DFT results

| Formula | Space group | Case | Functional | Remark | Result | experiment |
|---|---|---|---|---|---|---|
| Cr1 Mg1 O7 P2 | C2 | - | HSE06 | - | theoretical width of the largest electronic gap close to E$_{F}$ 4.141 eV; theoretical HOMO-LUMO gap 4.141 eV; maximum site-projected spin moment 3.406 μ_B | - |
| Tl2ZnSiTe4 | I-42m | (100) surface, 4.2 Å film | r2SCAN | - | IP 5.41 eV | - |
| Al1 In1 N6 Sc4 | P2/m | lead replacing aluminum, 1 out of 4 | SG4 | doubtful: it includes the strain energy of another functional's geometry | substitutional energy 5.14 eV | - |
| orthorhombic Cu$_{2}$ZnSiSe$_{4}$ | - | niobium replacing silicon, 1 out of 4 | HSE06 | - | substitutional energy 0.10 eV | - |
| Ba1 N2 Zr1 (100) | P4/nmm | 4.1 Å slab | PBEsol | - | IP 2.84 eV | - |
| Al1 In4 Ti5 (101) | P4/mmm | 11.6 Å slab | LDA | doubtful: it includes the strain energy of another functional's geometry | specific surface energy 1.79 J/m2 | - |
| S1 Te1 W1 | - | neutral vacant tungsten site (12-fold site) in a sheet, 36-site supercell | HSE06 | - | geometric thickness (center to center of the outermost atoms) 3.707 Å; max. displacement of host atoms 0.246 Å | - |
| Al1 Cu4 Ni2 (11-20) | R3m | 3.8 Å slab | PBEsol | - | DOS near E$_{F}$ (about ±0.2 eV) 0.828 states/eV per atom; maximum site-projected spin moment 0.625 μ_B | - |
| Ag5 Mg4 Zn1 | P4/mmm | - | PET-OMat-S (machine-learned potential) | - | lowest zone-center optical phonon frequency (negative if imaginary) 50.54 cm⁻¹ | - |
| P1 Pd1 Sr1 | P-6m2 | - | r2SCAN | doubtful | DOS near E$_{F}$ (about ±0.4 eV) 0.414 states/eV per atom | - |
| Bi1 S2 | C2/m | tellurium replacing bismuth (site 1 of 2), 1 out of 12 | r2SCAN+D3(BJ) | - | unit-cell edge length a 15.94 Å; lattice parameter b 4.017 Å; c-axis lattice parameter 11.40 Å; average distance from the dopant site to its 5 nearest neighbors 2.711 Å; relative change in volume per atom -0.355 % | - |
| Au4 Ga3 La2 Zn1 | C222 | yttrium replacing lanthanum, 1 out of 6 | HSE06 | doubtful: it includes the strain energy of another functional's geometry | substitutional energy 0.43 eV | - |
| Ba1 O2 Zn1 (100) | Pna2$_{1}$ | 9.5 Å slab | r2SCAN | - | conduction band minimum below the vacuum level 0.74 eV | - |
| Ca2 Ir1 Zn6 | P-3m1 | - | PET-OMat-S (machine-learned potential) | - | G$_{Hill}$ 22.87 GPa; modulus of elasticity (Hill average) 61.33 GPa; elastic modulus C$_{11}$ 97.29 GPa; elastic modulus C$_{12}$ 35.81 GPa; elastic modulus C$_{13}$ 55.83 GPa; elastic modulus C$_{33}$ 90.30 GPa | - |
| In3 Ir5 | Cmmm | neutral vacant iridium site (site 1 of 3), 32-site supercell | r2SCAN | - | average outward displacement of the defect's nearest neighbors 0.161 Å; max. displacement of host atoms 0.831 Å | - |
| Na2 Sc1 Se4 Y1 | P2/m | - | HSE06 | - | mean atomic volume 24.3 Å^3/atom | - |
| Br1 F3 Rb1 Sb1 | P-1 | - | HISS | - | theoretical direct gap E$_{g}$,dir 5.407 eV | - |
| Hf2Zr4PtAu3Ni2Al6 | Cm | - | r2SCAN | - | mean interatomic distance between platinum and its 9 nearest neighbouring atoms 2.753 Å; mean interatomic distance between gold and its 9 nearest neighbouring atoms 2.796 Å | - |
| Pb1 S1 Sn1 Te1 | P1 | iodine replacing tellurium (next to 2 Pb and 4 Sn), 1 out of 8 | HSE06 | doubtful: the cells may differ in a second way, such as a distortion that only some of them made, so their differences needn't come from the stated change | substitutional energy 0.49 eV | - |
| Cr1 Ge1 Ta1 | - | (10-10) surface slab, film thickness ~12 Å, plane indexed on the ordered lattice, Nb replacing the outermost Ta atoms | HISS | - | magnetic moment 0.55 μB/atom | - |
| Mn3N2 | P4/mmm | - | r2SCAN+rVV10 | - | DOS near E$_{F}$ (about ±0.4 eV) 0.305 states/eV per atom; maximum site-projected spin moment 3.538 μ_B | Mn3N2 (I4/mmm): ordered moment = 3.4 μB (for Mn, 11 K, neutron powder diffraction) |
| CaMo6S8 | R-3 | P substituting for S (next to 1 Ca and 3 Mo), 1 in 16 | LDA | doubtful: it includes the strain energy of another functional's geometry | substitutional energy 2.16 eV | - |
| Hf2 Ta3 (001) | C2/m | 14.5 Å slab | OFR2 | - | work function φ 3.35 eV | - |
| WMoGeSi3 | P4/mmm | neutral Si vacancy (next to 1 Ge, 4 Mo, 4 Si and 1 W), 48-atom cell, from the pure elements | r2SCAN | - | ΔE$_{f}$ 2.68 eV | - |